According to DFT (r2SCAN), Rh<sub>2</sub>NiCr [#123] has an average volume per atom of 13 Å³/atom.
Measurements on GaCaGe (P63/mmc) find a volume of 22.31 Å³/atom (diffraction). At the DFT (r2SCAN) level, GaCaGe [#194] shows an average volume per atom of 22 Å³/atom.
According to hybrid DFT (HSE06), CaPt<sub>7</sub>S<sub>8</sub>O<sub>32</sub> [#2] has an average volume per atom of 15 Å³/atom.
At the r2SCANh level, Ag<sub>16</sub>Be<sub>7</sub>Ge<sub>8</sub>VS<sub>32</sub> [#5] shows an average volume per atom of 20 Å³/atom.
According to r2SCAN+rVV10, Al<sub>3</sub>Y<sub>5</sub> [#193] has an average volume per atom of 27 Å³/atom.
According to r2SCAN+U, MnFeO<sub>4</sub>B [#62] has an average volume per atom of 10 Å³/atom.
Experimentally, BaIn2P2 (P21/m) has a volume of 26.92 Å³/atom (90 K, diffraction). According to r2SCAN+rVV10, BaIn2P2 [P21/m] has an average volume per atom of 27 Å³/atom.
At the r2SCAN+rVV10 level, Ge3TcS8F48 [C2/m] shows an average volume per atom of 14 Å³/atom.
At the DFT (r2SCAN) level, OsZr<sub>63</sub> [#229] shows an average volume per atom of 23 Å³/atom.
At the r2SCAN+rVV10 level, Ag<sub>5</sub>Mg<sub>5</sub>Sr<sub>2</sub> [#47] shows an average volume per atom of 23 Å³/atom.
At the DFT (r2SCAN) level, Ru<sub>3</sub>Sc<sub>5</sub> [#193] shows an average volume per atom of 19 Å³/atom.
At the r2SCAN+rVV10 level, TiHSe [P-6m2] shows an average volume per atom of 12 Å³/atom.